formula, symmetry, system, method, remark, result, expt.
OsAl intermetallic, Pm-3m, "Y dissolved, element-rich limits at μi = μi(pure element) or where a vacancy formation energy reaches zero, other compounds neglected", r2SCAN, this method missed its lab check; this route is in doubt, "activation energy for Os-vacancy-mediated diffusion at equilibrium under Os-rich conditions, referenced to the most stable site 4.12 eV; Os-rich equilibrium activation enthalpy of diffusion via V_Al, with its most stable site as the zero of energy 5.97 eV; Al-rich equilibrium activation enthalpy of diffusion via V_Os, with its most stable site as the zero of energy 3.09 eV; activation energy for Al-vacancy-mediated diffusion at equilibrium under Al-rich conditions, referenced to the most stable site 8.48 eV", -
antipolar orthorhombic (Pbca) HfO2 with Eu on 6.25% of the cation sites and compensating vacancies on 1.56% of the O sites, -, "stress-free, one quasi-random Hf30Eu2O63 cell", r2SCAN+rVV10, -, volume per cation site 33.45 Å^3, -
tetragonal perovskite BaTiO3, -, Pd_i center, HSE06, the perfect host is probably unstable at 0 K; a lower state may be missing; less sure for a partly filled d or f shell; the host's gap is unsure; this method missed its lab check, (2+/+) charge transition level above the VBM 2.93 eV; (2+/+) charge transition level below the CBM 0.42 eV; (+/0) charge transition level above the VBM 3.22 eV; (+/0) charge transition level below the CBM 0.13 eV, -
monoclinic CoGe, C2/m, -, PBEsol, -, lattice parameter along the a axis 11.5224 angstrom; unit cell dimension b 3.7145 angstrom; unit-cell edge length c 4.8635 angstrom, "a = 11.65, b = 3.807, c = 4.945 Å (on the paper's own axes)"
cubic Sc2O3, Ia-3, "(Mg_Sc + Mg_Sc) complex, global-minimum configuration found for each charge state", HSE06, the pair may not be bound; not checked against measurements, "(0/-2) charge transition level above the VBM at -1.5% hydrostatic volume change 1.383 eV; (0/-2) charge transition level above the VBM at +1.5% hydrostatic volume change 1.358 eV; charge transition level ε(0/-2) relative to the VBM at -2% biaxial strain in the (001) plane, most favorable defect orientation 1.428 eV; charge transition level ε(0/-2) relative to the VBM at +2% biaxial strain in the (001) plane, most favorable defect orientation 1.318 eV; CTL (0/-2) from the valence band edge at -1% strain, [110] uniaxial loading, most favourable orientation 1.399 eV; CTL (0/-2) from the valence band edge at +1% strain, [110] uniaxial loading, most favourable orientation 1.360 eV", -
H/InN(0001), -, "reaction Ga(CH3)3(g) + H* → Ga(CH3)2* + CH4(g) (exchange with a surface group; the molecule's C atom bonds to the surface group's H atom, and the rest of the molecule stays on the surface) at a surface In atom, H on 3 of every 4 surface atoms, 1.30 nm² slab cell", transition-state theory on RPBE//r2SCAN+rVV10, not checked against measurements; the barrier may be largely the molecule's release from another site, "log rate (base 10, s⁻¹ per free site) with the gas at 1 Torr as the initial state, at 400 °C -10.2; log rate (base 10, s⁻¹ per free site) with the gas at 1 Torr as the initial state, at 550 °C -8.4; log rate (base 10, s⁻¹ per free site) with the gas at 1 Torr as the initial state, at 700 °C -7.1", -
a free-standing (101) film of 6 cation layers cut from tetragonal (P42/nmc) Hf0.5Zr0.5O2, -, "indexed on a 3.6 × 3.6 × 5.2 Å cell, Hf and Zr in alternate planes, bare, doped with 2 Lu for Hf and 1 O vacancy per 45 Å² cell, dopants in the second cation layer", r2SCAN+rVV10, this method missed its lab check; the doped film is only metastable with the dopants in the middle; includes a rearrangement of a face with the dopants in the middle, "segregation energy of Lu from the film's middle, negative if favorable -0.511 eV per Lu", -
"Si(110), with one H on each top Si atom", -, "etch step (*Si)(*SiH)Si(OH)2 + HF(g) → (*Si)SiF(OH)2 + *SiH2 (HF breaking the Si-Si chain bond; once the site has reacted with 1 H2O), 1.25 nm² cell", transition-state theory on HSE06-D3(BJ)//r2SCAN+rVV10 with a ωB97M-V cluster correction, r2SCAN+rVV10 missed its lab check on barriers, "log10 of the rate of passage through the TS in s⁻¹ per free site from the gas-phase reactant at 1 Torr and 25 °C -18.0; log10 of the rate of passage through the TS in s⁻¹ per free site from the gas-phase reactant at 1 Torr and 250 °C -9.1; log10 of the rate of passage through the TS in s⁻¹ per free site from the gas-phase reactant at 1 Torr and 600 °C -4.3; log10 of the forward rate constant (s⁻¹) at 25 °C, starting from the adsorbed reactant -15.5; log10 of the forward rate constant (s⁻¹) at 250 °C, starting from the adsorbed reactant -3.5; log10 of the forward rate constant (s⁻¹) at 600 °C, starting from the adsorbed reactant 3.0", -